HSE06 predicts that YSc3O6 [P21/m] has a calculated smallest valence-to-conduction band separation at the same k-point of 4.26 eV.
r²SCAN+U, of the electrons alone, at long wavelengths predicts that AlVO4 [P-1] has an optical anisotropy Δn of 0.025 and an index of refraction of 1.901.
phonons at Γ and the response to a field (r²SCAN) gives BiBO3 [P21/c] a low-frequency dielectric constant used as input to AMSET of 17.2 and an effective phonon energy for polar optical scattering of 49 meV.
r²SCAN+U predicts that PdV2O6 [C2/c] has a bulk elastic modulus of 59 GPa.
r²SCAN+rVV10 gives BiPd₂Te [P6̄m2, #187] a net spin moment of 0.0 μ_B/atom.
PBEsol predicts that Ta₂HfN [P4/nmm, #129] has a net spin moment of 0.0 μ_B/atom.
anisotropic Eliashberg theory in r²SCAN predicts that Y3As2Te [C2/m] has a superconducting transition temperature from anisotropic Eliashberg theory with the r2SCAN functional of 0.0 K.
r2SCAN gives Sr2ZnAsN [P21/m] (temperature: 300) a κL,c(300 K) from DFT (r2SCAN) + phonon BTE of 2.62 W/(m K).
r²SCAN, for the best-conducting or the mean polarisation predicts that A15 triniobium aluminide (remark: above a zero of ε1 at 1.69 eV that is too damped to count) has an Epl of the lowest plasmon mode (best-conducting or average polarization) of 19.22 eV.
r2SCAN gives LaNiP [P63/mmc] a degree of cancellation of the positive thermal expansivity contribution by negative-γ phonon modes at room temperature (r2SCAN meta-GGA) of 0.00 % and a fully quasi-harmonic mean linear thermal expansivity at room temperature computed with r2SCAN of 10.8 ppm/°C.
r2SCAN gives RhGdTe [F4̄3m, #216] a ΔHf of -1.2 eV/atom.
r2SCAN gives Al₃IrSc₃Si₂ [P6̄2m, #189] a volume per atom of 17 Å³ per atom.
r²SCAN+U gives layered lithium cobalt oxide a dS/dΩ of the strongest Raman line with ω > 50 cm⁻¹ of 381.0 10⁻⁹ per cm and steradian, a combined scattering efficiency of all Raman peaks above 50 cm⁻¹ (longitudinal optical phonons omitted) of 690.1 10⁻⁹ per cm and steradian, an area of the dominant Raman line normalised to that of the whole spectrum of 55 % and an ω_max(Γ) without LO-TO splitting of 616 cm^-1. In the lab, it shows a highest zone-centre phonon of 595 cm⁻¹ (rhombohedral layered, Raman spectroscopy).
r2SCAN gives the (112) surface of Nb4NiGe [P4/mcc] (no spin) a surface formation energy of 2.3 J/m^2.
Boltzmann equation in r²SCAN+D4 predicts that silicon monotelluride [Cmc2₁, #36] has a proportion of κL due to wave-like phonon tunnelling at room temperature (Boltzmann equation, r2SCAN) of 0.24 %, an average κL at room temperature (BTE, r2SCAN) of 9.71 W/(m K), a mode-averaged phonon linewidth normalized by frequency at room temperature in r2SCAN with van der Waals corrections of 0.8 %, a lattice thermal conductivity along the least conductive direction at room temperature (dispersion-corrected r2SCAN) of 1.34 W/(m K) and a max/min LTC anisotropy at room temperature (DFT-r2SCAN + BTE) of 10.59.
r2SCAN predicts that a (1 0 9) slab of Al₄Fe₃Mn₂ [I4/mmm, #139] has a work function φ of 4.6 eV.
r²SCAN+D4 gives gallium telluride [R3m, #160] a ΔHf of -0.4 eV/atom. When GaTe (C2/m) is measured, the formation enthalpy is -78.8 kJ/mol (298 K, calorimetry).
Boltzmann equation in PET-OMat, on a structure that the potential relaxed and DFT didn't gives nickel titanate [R3̄, #148] (temperature: 300) a MLIP-BTE fraction of phonon thermal conductivity arising from intermode tunneling at room temperature of 5.33 %, a four-phonon scattering fraction for heat-carrying phonons at room temperature (BTE, MLIP) of 4.4 %, a Λ at κ_cum/κL = 0.5 (MLP-based phonon BTE, 300 K) of 46.0 nm, a BTE-calculated a-axis lattice thermal conductivity κL at room temperature using a machine learning potential (MLP) of 9.03 W/(m K), a lattice contribution to the thermal conductivity along b at room temperature (Boltzmann transport, ML interatomic potential) of 9.03 W/(m K) and a lattice thermal conductivity κL in the c direction at room temperature from the phonon BTE with a machine learning interatomic potential of 9.89 W/(m K).
an optimally tuned hybrid with spin-orbit coupling predicts that Cu₂SiSe₃ [Cc, #9] has a calculated energy band gap of 1.6 eV.
HSE06 predicts that TlTaCl6 [C2/c] has a minimum vertical separation between the two lowest conduction bands near the CBM (HSE06, up to 5 eV) of 0.13 eV.
HSE06 predicts that LaAsP₄ [P2₁/m, #11] (temperature: 300) has a highest principal lattice thermal conductivity at room temperature from the Peierls–Boltzmann equation with the HSE06 hybrid functional of 6.35 W/(m K), an average isotopically pure lattice thermal conductivity at room temperature (BTE, HSE06) of 4.88 W/(m K), a HSE06-BTE ratio of four-phonon to total scattering for heat-conducting modes at room temperature of 4.9 %, a phonon MFP at 50% of cumulative κL at room temperature from the HSE06 Boltzmann transport equation of 52.3 nm, a lattice thermal conductivity along the a axis at room temperature from the Boltzmann transport equation with HSE06 of 3.44 W/(m K) and a κL along b at room temperature (BTE, HSE06) of 6.35 W/(m K).
r²SCAN+rVV10 predicts that InPd₅Se₂ [I4/mmm, #139] has a ΔHf of -0.4 eV/atom.
r2SCAN gives GaCa₂Ge [Amm2, #38] a ΔHf of -0.7 eV/atom.
r2SCAN predicts that RuTiSi [Ima2, #46] has a calculated energy band gap of 0.0 eV.